Compound & Space group & System & Theory & Result & experimental value \\
\hline
NiZrP$_8$ & #163 & - & r²SCAN & mean absorption cross section per unit volume of a small sphere in water at wavelengths from 700 to 1350 nm 7.5 μm² per μm³; mean absorption cross section per unit volume of a small sphere in water at wavelengths from 400 to 700 nm 13.7 μm² per μm³ & - \\
VCoB & Pnma & - & PBEsol & E$_f$ -0.61 eV atom⁻¹ & - \\
Rh$_2$LiSi$_2$ & #139 & - & r²SCAN & E$_f$ -0.75 eV atom⁻¹ & - \\
Hf$_2$MgS$_4$ & #10 & - & r²SCAN & E$_f$ -1.67 eV atom⁻¹ & - \\
AgICl$_4$ & #140 & - & r2SCAN+D4 & crystal density 3.99 g/cc; energy relative to competing phases 23 meV per atom & - \\
CsBr$_2$Cl & #51 & - & HSE06 & calculated E$_g$ (direct) 3.28 eV & - \\
PrLuO3 & Pnma & - & r²SCAN & total (electronic + ionic) dielectric constant 25.5 & - \\
Na2Ca2Ta3O10 & I4/mmm & - & r2SCAN+rVV10 & photon-energy span of the optically clear window above the lowest-lying plasmon mode 3.39 eV; hyperbolic bandwidth 1.24 eV; C* (CIE L*C*h) 7; lightness in CIE L*a*b* colour space 30; CIELAB a* -3; b* value -6 & - \\
Pd$_5$Zr & #65 & - & r²SCAN & calculated band-gap energy 0.00 eV & - \\
ReTa$_2$SbS$_6$ & #12 & - & optB86b-vdW & magnetic moment 0.00 μ_B/atom & - \\
CoThH$_4$ & #11 & - & r²SCAN & crystal density 8.75 g/cc; energy relative to competing phases 20 meV per atom; E$_{coh}$ per atom 3.77 eV atom⁻¹; density of states at the Fermi energy 0.06 per eV per atom & - \\
half-Heusler MgPtSb & F-43m & - & r²SCAN & plasma frequency anisotropy ω$_p$,mid/ω$_p$,max along the principal axes 1 & - \\
Mn$_3$As$_2$ & #11 & - & r2SCAN+rVV10 & site magnetic moment (max.) 4.00 μB; J$_s$ 0.00 T; energy of the lowest non-ferromagnetic order relative to the ferromagnetic state -398 meV per magnetic atom & Mn3As2 (C2/m): ordered moment 4.48 μB (for Mn, give or take 0.13, the largest of four Mn sites, at 3 K, by neutron diffraction, on a powder), net moment 0.198 μB/atom (in a field of 10 kOe, at a low temperature, by magnetometry, on a powder) \\
rhombohedral NbKO$_3$ & - & - & HSE06 & magnetic moment 0.00 μ_B/atom & - \\
La$_6$BiO$_{13}$Se$_4$H & #1 & - & r²SCAN & magnetic moment 0.00 μ_B/atom & - \\
wurtzite BAs & #186 & - & r²SCAN & modulus of elasticity in shear 139 GPa; modulus of elasticity in tension 314 GPa & BAs (cubic, F-43m): Young's modulus 388 GPa (single crystal); BAs (zinc blende, F-43m): shear modulus 128 GPa (single crystal, from measured elastic constants) \\
Tl$_4$BSe$_3$Br & #160 & - & DD-r2SCANH with spin-orbit coupling & calculated band-gap energy 2.05 eV & - \\
Ga$_2$Zn$_2$Lu & #139 & no spin & r²SCAN & E$_f$ -0.38 eV atom⁻¹ & - \\
SnCrKSe$_4$ & #6 & - & r2SCAN+rVV10 & E$_f$ -0.87 eV atom⁻¹ & - \\
Ga$_5$MgK$_4$ & #44 & - & r²SCAN & spin polarization P of the electric current (P < 0 for minority spin) 0.0 %; ω$_p$,min over all directions 1.00 eV; maximum plasma frequency over all directions 1.93 eV; ρλ product 62.3 10⁻¹⁶ Ω m²; resistivity–mean free path product along the most favorable axis 34.8 10⁻¹⁶ Ω m²; product of bulk resistivity and mean free path along the least favourable axis 124.1 10⁻¹⁶ Ω m² & - \\
Ni$_2$La$_2$I & #2 & - & phonons alone in r2SCAN, at 300 K & electron mean free path at 300 K 2.7 nm & - \\
ZnLi$_2$Si & #194 & - & r²SCAN & Allen–Dynes logarithmic average frequency 24.9 meV; λ$_{ep}$⟨(ħω)²⟩ with the r²SCAN functional 191 meV² & - \\
Ni$_3$Cs$_2$Se$_4$ & #69 & - & r2SCAN+rVV10 & frequency of the lowest-lying optical mode 58 cm-1; max. Gamma-point phonon frequency (incl. LO/TO splitting) 302 cm-1 & - \\
FeAsSe & #14 & - & r²SCAN & ε$_∞$ 19.76; frequency of the lowest-lying optical mode 124 cm-1; max. Gamma-point phonon frequency (incl. LO/TO splitting) 373 cm-1; highest principal index of refraction 4.54; average Born effective charge of Fe -4.83 e & - \\